Within optB88-vdW, Ga1 Nb1 S2 Se2 (Pm) (remark: without LO-TO splitting) is found to have a top optical phonon of 358 cm⁻¹.
Within PET-OMAD-S (machine-learned potential), Nb1 Ta2 Te6 (Cm) (remark: without LO-TO splitting) is found to have a top optical phonon of 263 cm⁻¹.
Within PBE, Mo1 N2 Ta1 (P-3m1) (remark: without LO-TO splitting) is found to have a top optical phonon of 576 cm⁻¹.
Within SevenNet-l3i5 (machine-learned potential), Al1 In4 Sb5 (Cm) (remark: without LO-TO splitting) is found to have a top optical phonon of 259 cm⁻¹.
Al2 C1 Hf4 N1 (P-3m1) was studied in PET-OMat-S (machine-learned potential) (remark: without LO-TO splitting), where its top optical phonon equals 612 cm⁻¹.
Fe1 Mn1 P2 (Pmn2_1) was studied in PET-OMat-S (machine-learned potential) (remark: without LO-TO splitting), where its top optical phonon equals 430 cm⁻¹.
As2 Ga2 In3 P3 (Cm) was studied in PET-MAD-S 1.6 (machine-learned potential) (remark: without LO-TO splitting), where its top optical phonon equals 347 cm⁻¹.
Te8 Ti1 W1 (P422) was studied in PET-MAD-S 1.6 (machine-learned potential) (remark: without LO-TO splitting), where its top optical phonon equals 235 cm⁻¹.
Within MACE-MPA-0 (machine-learned potential), As2 Fe1 Rb1 Zr1 (I-4m2) (remark: doubtful: it relaxed to a cell whose proportions differ from the given one's by over 8%; without LO-TO splitting) is found to have a top optical phonon of 218 cm⁻¹.
Cd1 Cl4 Zn1 (P2/m) was studied in PET-OMat-S+D3(BJ) (machine-learned potential) (remark: without LO-TO splitting), where its top optical phonon equals 246 cm⁻¹.
Hf1 Sr1 Zn2 (P4/mmm) was studied in MACE-MPA-0 (machine-learned potential) (remark: without LO-TO splitting), where its top optical phonon equals 141 cm⁻¹.
In1 N3 Sc1 Y1 (P3m1) was studied in r2SCAN (remark: without LO-TO splitting), where its top optical phonon equals 604 cm⁻¹.
Ba1 F4 Sr1 (R-3m) was studied in PBEsol (remark: without LO-TO splitting), where its top optical phonon equals 311 cm⁻¹.
Cu1 Ni2 Sn1 (Ama2) was studied in PET-OMat-S (machine-learned potential) (remark: without LO-TO splitting), where its top optical phonon equals 242 cm⁻¹.
magnesium metatitanate (MgTiO3) (C2/m) was studied in PBE (remark: without LO-TO splitting), where its top optical phonon equals 820 cm⁻¹. In the lab, MgTiO3 (R-3) shows a highest zone-centre phonon of 714 cm⁻¹ (powder, 293 K, Raman spectroscopy).
Within PET-OMAD-S (machine-learned potential), Ge1 Si1 W1 (Cmmm) (remark: without LO-TO splitting) is found to have a top optical phonon of 384 cm⁻¹.
In5 P4 Sb1 (R3m) was studied in PBEsol (remark: without LO-TO splitting), where its top optical phonon equals 319 cm⁻¹.
Within PET-OMat-S (machine-learned potential), Al2 As1 Ca1 In1 (P3m1) (remark: without LO-TO splitting) is found to have a top optical phonon of 242 cm⁻¹.
Li2 Ru1 Sb2 (Cmcm) was studied in PET-OMAD-S (machine-learned potential) (remark: without LO-TO splitting), where its top optical phonon equals 327 cm⁻¹.
Within PBEsol, C3 Nb1 Ta1 Ti1 (I4mm) (remark: without LO-TO splitting) is found to have a top optical phonon of 697 cm⁻¹.
Within PET-OMAD-S (machine-learned potential), PtPdGe2 (Pmc21) (remark: without LO-TO splitting) is found to have a top optical phonon of 241 cm⁻¹.
Within PBE, C2 Nb1 Sc1 (R-3m) (remark: without LO-TO splitting) is found to have a top optical phonon of 683 cm⁻¹.
Ge3SSeTe (P3m1) was studied in MACE-MPA-0 (machine-learned potential) (remark: without LO-TO splitting), where its top optical phonon equals 228 cm⁻¹.
Within PET-OMAD-S (machine-learned potential), Bi1 Pb1 Rh1 (Ima2) (remark: without LO-TO splitting) is found to have a top optical phonon of 160 cm⁻¹.
Fe3CoNi3 (Imm2) was studied in MEAM (force field) (remark: without LO-TO splitting), where its top optical phonon equals 300 cm⁻¹.
Al1 N3 Sc2 (Cmc2_1) was studied in PET-OMat-S (machine-learned potential) (remark: without LO-TO splitting), where its top optical phonon equals 693 cm⁻¹.
Mg2 N4 Si1 Sn1 (I-4) was studied in MACE-MPA-0 (machine-learned potential) (remark: without LO-TO splitting), where its top optical phonon equals 700 cm⁻¹.
C2 Sc1 Ta1 (R-3m) was studied in PET-OMat-S (machine-learned potential) (remark: without LO-TO splitting), where its top optical phonon equals 706 cm⁻¹.
Al1 Cu1 Ni2 (Pmm2) was studied in PBEsol (remark: without LO-TO splitting), where its top optical phonon equals 320 cm⁻¹.
Al1 N2 W1 (P3m1) was studied in PET-OMat-S (machine-learned potential) (remark: without LO-TO splitting), where its top optical phonon equals 759 cm⁻¹.
Cu5 W1 (P6_322) was studied in PBEsol (remark: without LO-TO splitting), where its top optical phonon equals 241 cm⁻¹.
Within PET-MAD-S 1.6 (machine-learned potential), Ga1 In1 S3 (R32) (remark: without LO-TO splitting) is found to have a top optical phonon of 361 cm⁻¹.